Formula & Symmetry & System & Theory & Remark & Result & measured \\
\hline
HfPt2Se5Te & P3m1 & -1.6% biaxial strain in the (0001) plane & rVV10 & - & mean density of states in a window of roughly ±0.2 eV centred on EF 0.134 states/eV per atom; elastic strain energy 5.099 meV per atom; mean biaxial stress (tension positive) -2.132 GPa & - \\
Na3TeF & Pm-3m, No. 221 & under biaxial strain of -2.4% in the (001) plane, other dimensions fixed & HSE12+SOC & - & theoretical direct band gap 3.712 eV; elastic strain energy 6.226 meV per atom; mean biaxial stress (tension positive) -2.167 GPa & - \\
fluorite-type LaH2 & - & +3% (110) biaxial strain & HISS & - & mean atomic volume 15.7 Å³/atom & unstrained LaH2 (Fm-3m): volume = 15.00 Å³/atom (diffraction) \\
CsLiAuBi & Ama2, No. 40 & - & r2SCAN+D3(BJ) & doubtful: it includes the strain energy of another functional's geometry & ΔHf -0.42 eV atom⁻¹ & - \\
CaVBr5Cl & P1, No. 1 & - & rVV10 & - & mean atomic volume 29.4 Å³/atom & - \\
Sr2CaPbTe4 & P2/m, No. 10 & - & evGW0@r2SCAN & - & theoretical direct band gap 3.164 eV & - \\
In3AlO6 & R3, No. 146 & - & MACE-MPA-0 (machine-learned potential) & - & softest optical mode frequency at q = 0 (negative if unstable) 127.7 cm^-1 & - \\
trigonal Se & P3121 & +1.5% biaxial strain in the (0001) plane & DFT-LDA & doubtful: it relaxed to a cell whose proportions differ from the given one's by over 8% & elastic strain energy 0.769 meV per atom; mean biaxial stress (tension positive) 0.607 GPa & - \\
Ga3PSb2 & P3m1, No. 156 & - & r²SCAN & - & unit-cell parameter a 4.183 angstrom; c-axis lattice parameter 10.26 angstrom; crystal density 5.168 g/cm^3; ⟨dNN⟩ 2.504 angstrom; minimum distance from P to its nearest neighbors 2.361 angstrom; longest center-to-vertex distance in the P coordination polyhedron 2.510 angstrom & - \\
Zr2ZnSi & P4/mmm, No. 123 & - & optB86b-vdW & - & mean density of states in a window of roughly ±0.2 eV centred on EF 0.800 states/eV per atom; average Fermi velocity 3.989 10⁵ m/s & - \\
Mg2LaPd2 & I4/mmm, No. 139 & - & r²SCAN & - & room-temperature resistivity 14.1 uOhm cm & - \\
Nb4Rh4Sn3Sb & P-43m, No. 215 & - & r²SCAN & - & mean atomic volume 19.6 Å³/atom & - \\
AgPS3 & Immm & - & GGA-PBEsol & - & ΔHf 0.00 eV atom⁻¹ & - \\
Mo5Ru3 & Cmmm, No. 65 & - & HSE & without LO-TO splitting & highest phonon wavenumber at q = 0 (without LO–TO splitting) 249 cm^-1 & - \\
BeHgZnS3 & Imm2, No. 44 & +1.5% (100) biaxial strain & PET-OMAD-S (machine-learned potential) & - & mean atomic volume 19.5 Å³/atom & - \\
K2AgYI6 & R3, No. 146 & - & GGA-PBEsol & - & Debye temperature derived from elastic moduli 99.26 K & - \\
Ca2MgN2 & C2/m & - & GGA-PBEsol & - & mean atomic volume 17.0 Å³/atom & - \\
Ag2BiAsO6 & C2, No. 5 & - & HSE & - & ΔHf -0.68 eV atom⁻¹ & - \\
ZnGa2SnN4 & I-42m & - & GGA-PBEsol & - & softest optical mode frequency at q = 0 (negative if unstable) 159.5 cm^-1 & - \\
Ag3TiF7 & R3m, No. 160 & +1% uniaxial strain parallel to [11-20] & r²SCAN & - & c-axis lattice parameter 9.694 angstrom; crystal density 5.745 g/cm^3; ⟨dNN⟩ 2.058 angstrom; minimum distance from F to its nearest neighbors 1.915 angstrom; longest center-to-vertex distance in the F coordination polyhedron 1.979 angstrom; mean ε_trans -0.354 % & - \\
NaY2AgSe4 & P2/m & - & r²SCAN & - & minimum distance from Ag to its nearest neighbors 2.944 angstrom; longest center-to-vertex distance in the Ag coordination polyhedron 2.979 angstrom & - \\
PtAg5 & Cmmm, No. 65 & - & r²SCAN & - & theoretical energy gap 0.00 eV & - \\
InGaAs2 & Cm, No. 8 & - & r2SCAN+D4 & - & ΔHf -0.37 eV atom⁻¹ & - \\
Mg2C3 & Pnnm & -3.6% biaxial strain in the (001) plane, other dimensions held & r²SCAN & - & static relative permittivity 9.3 & - \\
Sn3S2Se4 & Cm, No. 8 & +0.5% (001) biaxial strain & rVV10 & - & softest optical mode frequency at q = 0 (negative if unstable) 47.49 cm^-1 & - \\
Mg2SSe & P-4m2 & - & DFT-LDA & - & theoretical energy gap 0.61 eV & - \\
VOCl2Br & C2/m & on the lattice of TaOCl2Br & GW (G0W0@r2SCAN) & - & theoretical energy gap 2.31 eV & - \\
MgCd3Zn2Se6 & P3m1, No. 156 & +1.6% (11-20) biaxial strain & HSE & - & εzz (z normal to the (11-20) plane) -1.485 % & - \\
Sc5InYN7 & R3m, No. 160 & - & PET-OMat-S+D3(BJ) (machine-learned potential) & without LO-TO splitting & highest phonon wavenumber at q = 0 (without LO–TO splitting) 636 cm^-1 & - \\
FeAl & Imma & +1% biaxial strain in the (001) plane & r2SCAN+rVV10 & - & mean density of states in a window of roughly ±0.2 eV centred on EF 0.535 states/eV per atom; average Fermi velocity 4.080 10⁵ m/s; degree of spin polarisation around EF -51.21 %; highest spin moment of any atom 2.438 Bohr magnetons; elastic strain energy 2.268 meV per atom; mean biaxial stress (tension positive) 2.849 GPa & unstrained FeAl (Pm-3m): ordered moment = 0 μB (for Fe) \\
NaAu2AlF6 & R-3, No. 148 & constrained to the NaAg2AlF6 lattice & r²SCAN & - & static relative permittivity 8.9 & - \\
HfCuSn & P63mc & +1% uniaxial strain along [1-100] & HSE & - & mean atomic volume 18.5 Å³/atom & - \\